{"compound": "C5N4", "space_group": "R3c, no. 161", "system": "at 0.5 GPa", "method": "LC-ωPBE", "calculated minimum direct band gap [eV]": 13.53}
{"compound": "LiScRhSb", "space_group": "F-43m", "method": "LDA+SOC", "hole effective mass (harmonic mean over directions) [m0]": 0.374}
{"compound": "MgGeN2", "space_group": "I-42d, no. 122", "system": "at 6 GPa", "method": "PET-OMat-S (machine-learned potential)", "cell volume per atom [A^3/atom]": 11.6}
{"compound": "HfNb3Si2C6", "space_group": "P3m1, no. 156", "system": "on the lattice of HfTi3Si2C6", "method": "HSE06", "calculated energy gap [eV]": 0.00}
{"compound": "BeCd3S2Te2", "space_group": "Cm, no. 8", "method": "PBEsol", "calculated energy gap [eV]": 0.74}
{"compound": "Mg4ZnCdS6", "space_group": "C2/m, no. 12", "method": "HSE06", "remark": "doubtful", "average electron effective mass [m0]": 0.32}
{"compound": "RbC2O2", "space_group": "C2/m, no. 12", "method": "PBEsol", "ε(0)": 6.0}
{"compound": "Li4CuNBrCl", "space_group": "Imm2", "method": "r2SCAN", "lowest optical-branch frequency at the BZ center (negative for an imaginary mode) [1/cm]": 88.11, "⟨ε∞⟩": 4.069, "n_avg (long-wavelength limit, mean over directions)": 2.017}
{"compound": "Co5Ir", "space_group": "C2/m, no. 12", "method": "rVV10", "calculated energy gap [eV]": 0.00}
{"compound": "Ba3In2As3P", "space_group": "C2, no. 5", "system": "at 4 GPa", "method": "r2SCAN", "remark": "without LO-TO splitting", "highest Γ-point phonon frequency [1/cm]": 326}
{"compound": "Mg2V2IBr7", "space_group": "Cm", "method": "rVV10", "remark": "not the ground state", "cell volume per atom [A^3/atom]": 27.3}
{"compound": "monoclinic HfO2", "space_group": "P21/c", "system": "-1.2% uniaxial strain along [100]", "method": "r2SCAN", "remark": "without LO-TO splitting", "highest Γ-point phonon frequency [1/cm]": 786, "experiment": "unstrained HfO2 (P21/c): highest zone-centre phonon = 773 cm⁻¹ (Raman scattering)"}
{"compound": "CoAgSn2", "space_group": "P-3m1, no. 164", "method": "r2SCAN", "ab-plane electron-phonon resistivity at 300 K [micro-ohm cm]": 10.65, "ρc (phonon-limited, 300 K) [micro-ohm cm]": 60.95, "EPC constant λ": 0.415, "mean free path le of conduction electrons at 300 K [nm]": 7.417}
{"compound": "Cu3Pd", "space_group": "R-3m, no. 166", "method": "vdW-DF-C09", "D(E) averaged from about 0.2 eV below to about 0.2 eV above EF [states/eV per atom]": 0.348, "average Fermi velocity [10⁵ m/s]": 8.165}
{"compound": "Cs2SrF4", "space_group": "I4/mmm, no. 139", "system": "at 2 GPa", "method": "HSE06+BSE", "binding energy of the first direct exciton [eV]": 1.312, "lowest dipole-allowed exciton energy [eV]": 6.528, "n_BSE(589 nm)": 1.591}
{"compound": "Li2NaZnF6", "space_group": "I4/m", "method": "PET-MAD-S 1.6 (machine-learned potential)", "cell volume per atom [A^3/atom]": 11.9}